Calculated properties

Calculations on CdBi (Cmcm, orthorhombic) with a learned potential, on a structure that the potential relaxed and DFT didn't yield a volume by a learned potential, on a structure that it relaxed and DFT didn't of 32.06 Å³ per atom, a formation energy by a learned potential, on a structure that it relaxed and DFT didn't of 0.127 eV per atom and an energy above rivals by a learned potential, on a structure that it relaxed and DFT didn't of 127 meV per atom. Calculations on Ge$_{2}$ClF$_{3}$ (P2$_{1}$2$_{1}$2$_{1}$, orthorhombic) with r2SCAN+rVV10 yield a density of 3.57 g/cm³ and a cohesive energy of 3.90 eV/atom. With r2SCAN, we obtain for the (010) surface of AcNiC$_{2}$ (Cc, monoclinic) (no spin) a surface energy of 0.77 J/m2. With r2SCAN, we obtain for V$_{2}$Re (P$\bar{3}$m1, trigonal) a formation energy of -0.38 eV/atom. Calculations on the (100) surface of K3Cu3W2S7 (P21) with r2SCAN yield a surface energy of 0.04 J/m2. Calculations on CaTe$_{2}$O$_{5}$ (P2$_{1}$/c, monoclinic) with r2SCAN yield a volume of 17.1 Å³/atom. Experimentally, it has a volume of 16.87 Å³/atom (293 K, diffraction). With r2SCAN, we obtain for Zr7In3N2 (Cmmm) a density of 7.33 g/cm³, an energy above competing phases of 72 meV/atom, a cohesive energy of 5.60 eV/atom and a states at Fermi level of 0.52 per eV per atom. With r2SCAN, we obtain for Lu$_{2}$Mn$_{3}$O$_{7}$ (Pnnm, orthorhombic) a shear modulus of 63 GPa and a Young's modulus of 167 GPa.